{"compound": "IrNiSi4", "space_group": "R-3m", "system": "+1.6% uniaxial strain parallel to [0001]", "method": "DFT (LDA)", "volume [A^3/atom]": 14.0}
{"compound": "Os2Sb2TeS", "space_group": "P-1", "system": "[010] axis strained by -3.6%, remaining dimensions unchanged", "method": "DFT (r2SCAN)", "CBM effective mass [m0]": 0.53}
{"compound": "V2Ta2Mo3", "space_group": "C2/m", "method": "DFT (r2SCAN)", "volume [A^3/atom]": 15.7}
{"compound": "Mg2AlO4", "space_group": "I4/mmm", "method": "optPBE-vdW", "volume [A^3/atom]": 10.2}
{"compound": "Cu4ZnHgSn2Se6Te2", "space_group": "Cm", "method": "DFT-PBEsol", "volume [A^3/atom]": 24.7}
{"compound": "Al5Ga3N8", "space_group": "C222", "system": "+0.75% uniaxial strain along [100]", "method": "hybrid DFT (HSE06)", "remark": "doubtful", "hole conductivity effective mass (directional harmonic mean) [m0]": 0.739}
{"compound": "monoclinic ZnWO4", "system": "P = 20 GPa", "method": "hybrid DFT (HSE06)", "longest Zn bond length in the first coordination shell [Å]": 2.098, "volumetric change [%]": -9.504}
{"compound": "HgGeTe", "space_group": "C2/m", "method": "vdW-DF-cx", "theoretical band-gap energy [eV]": 0.00}
{"compound": "PbBi2O6", "space_group": "P-31m", "method": "DFT (r2SCAN)", "hole conductivity effective mass (directional harmonic mean) [m0]": 0.615}
{"compound": "C46H54Si2", "space_group": "P-1", "system": "P = 2 GPa", "method": "r²SCAN+D3(BJ)", "volume [A^3/atom]": 8.1, "expt.": "C46H54Si2 (P-1) at ambient pressure: volume = 9.48 Å³/atom (123 K, diffraction)"}
{"compound": "Pt5Ag3", "space_group": "R-3m", "method": "MACE-MPA-0 (machine-learned potential)", "elastic stiffness c44 [GPa]": 38.09, "isotropic Poisson ratio (VRH)": 0.361, "polycrystalline P-wave velocity [km/s]": 3.914, "aggregate shear-wave velocity VS [km/s]": 1.826, "Debye temperature ΘD from the average sound velocity [K]": 242.2}
{"compound": "BaHgBi", "space_group": "P63/mmc", "method": "WC", "ΔEf [eV atom⁻¹]": -0.77}
{"compound": "HgZn5S5Se", "space_group": "P3m1", "method": "hybrid DFT (HSE06)", "theoretical direct gap Eg,dir [eV]": 2.106, "hole conductivity effective mass (directional harmonic mean) [m0]": 0.542}
{"compound": "hexagonal Gd2O3", "space_group": "P-3m1", "system": "[11-20]–[1-100] shear strain: +3.6%", "method": "HSE06+BSE", "remark": "doubtful: the k-points may have missed a band edge, or a crossing of bands", "lowest dipole-allowed exciton energy [eV]": 5.233}
{"compound": "Y2TaN3O", "space_group": "Immm", "system": "P = 5 GPa", "method": "hybrid DFT (HSE06)", "volume [A^3/atom]": 13.2}
{"compound": "HfZr2Mn3", "space_group": "P-3m1", "system": "without spin polarization", "method": "DFT (r2SCAN)", "volume [A^3/atom]": 15.8}